* NiIr₄Si₂ [R3̄m], +4.5% biaxial strain in the (0001) plane: DFT (r2SCAN) cell length a 4.237 angstrom, c-axis length 19.35 angstrom, volumetric mass density 14.64 g/cm³, mean nearest-neighbour distance 2.398 angstrom, smallest first-neighbour distance of nickel 2.422 angstrom, longest Ni–X distance (X = first-shell neighbor) 2.570 angstrom
* GaInN₂ [P3m1], at 3 GPa: PET-OMAD-S (machine-learned potential) volume per atom 13.2 Å^3/atom
* SnNi₄Y [Cmmm], on the lattice of YNi4Ge: DFT (r2SCAN) lowest optical phonon frequency at Γ (imaginary shown as negative) 86.78 cm-1
* fcc Ir, +1.6% biaxial strain in the (111) plane: PET-OMAD-S (machine-learned potential) volume per atom 14.4 Å^3/atom; vs measured: unstrained Ir (Fm-3m): volume 14.15 Å³/atom (diffraction)
* Ag₄Ti₃ [I4/mmm]: PET-OMat-S (machine-learned potential) heat of formation -0.01 eV atom⁻¹
* IrCo2Si3 [P4/mmm]: DFT (PBEsol) calculated bandgap 0.00 eV
* MgCaTe₂ [R3̄m]: DFT (PBEsol) hole eff. mass (directional harmonic avg.) 0.321 m_0, modulus of rigidity (Hill average) 26.63 GPa, polycrystalline Young's modulus (Hill) 66.76 GPa, C11 78.46 GPa, C12 26.57 GPa
* MgBaSbF [P4/nmm]: MS-PBEl volume per atom 26.8 Å^3/atom
* PbZn4Te2Se3 [Cm]: rev-vdW-DF2 (remark: doubtful: it includes the strain energy of another functional's geometry) heat of formation -0.47 eV atom⁻¹
* RbLiO [F-43m]: DFT (LDA) (remark: doubtful) hole eff. mass (directional harmonic avg.) 2.679 m_0
* CrMo3Ru2 [R-3m], +2.4% biaxial strain in the (11-20) plane, other dimensions held: DFT (PBEsol) calculated bandgap 0.00 eV
* SnCdAg₂S₄ [I4̄2m]: DFT (r2SCAN) heat of formation -0.47 eV atom⁻¹; vs measured: SnCdAg2S4 (phase not stated): formation enthalpy -383.3 kJ/mol, or -0.4966 eV/atom (298 K)
* AlB2-type HfB₂ [P6/mmm], -1% uniaxial strain along [1-100]: hybrid DFT (HSE06) calculated bandgap 0.00 eV; vs measured: unstrained HfB2 (P6/mmm): band gap 0 eV (a metal, no gap)
* Zr2PdAl3 [R-3m], +1.5% uniaxial strain along [1-100]: PET-OMat-S (machine-learned potential) (remark: without LO-TO splitting) highest-frequency Γ mode without LO–TO splitting 430 cm-1
* Ta4N3 [I4/mmm], +2.4% uniaxial strain along [001]: DFT (LDA) volume per atom 11.5 Å^3/atom
* Ta2Pd [I4/mcm]: optB86b-vdW calculated bandgap 0.00 eV
* AuCa₄ [Pm3̄m]: DFT (r2SCAN) intrinsic resistivity at 300 K 16.4 μΩ·cm
* ZrHf₂S₄Te₂ [P3m1], at 4 GPa: r²SCAN+D3(BJ) volume per atom 22.8 Å^3/atom
* CuAu-ordered AlGaN₂ [P4̄m2], +2.25% shear strain between [100] and [001]: DFT (r2SCAN) lowest optical phonon frequency at Γ (imaginary shown as negative) 261.3 cm-1, average κL at room temperature 145.1 W/m-K, κL (⊥ c, 300 K) 157.8 W/m-K, c-axis lattice thermal conductivity at room temperature 119.7 W/m-K, orientation-averaged phonon thermal conductivity at room temperature for isotopically pure material 155.2 W/m-K
* FeB-type TiSi, -0.8% biaxial strain in the (100) plane: DFT (PBEsol) average DOS within approximately ±0.2 eV of the Fermi level 0.298 states/eV per atom, elastic strain energy 1.779 meV atom⁻¹, mean in-plane stress σ∥ (positive = tensile) -2.442 GPa
* Al₄AsSb₃ [P3m1]: r²SCAN+D3(BJ) hole eff. mass (directional harmonic avg.) 0.263 m_0
* VTa2NbC4 [P4/mmm]: DFT (r2SCAN) average DOS within approximately ±0.2 eV of the Fermi level 0.428 states/eV per atom
* ScHgOSe [C2/m]: MACE-MPA-0 (machine-learned potential) (remark: doubtful: it relaxed to a cell whose proportions differ from the given one's by over 8%) heat of formation -1.84 eV atom⁻¹
* Mg₄CdS₂Se₃ [R3m]: DFT (LDA) heat of formation -1.18 eV atom⁻¹